DFT results

At the r²SCAN level, Li2AuGe in F-43m shows a length of lattice vector a of 6.170 angstrom. Measurements on Li2AuGe (F-43m) find a = 6.17 Å (diffraction). According to r²SCAN, Cu8Ge in I4/mmm has a length of lattice vector a of 7.610 angstrom, a unit cell dimension c of 3.679 angstrom, a ρ_calc of 9.056 g/cm^3, an average nearest-neighbor distance of 2.519 angstrom and a minimum nearest-neighbour distance of 2.505 angstrom.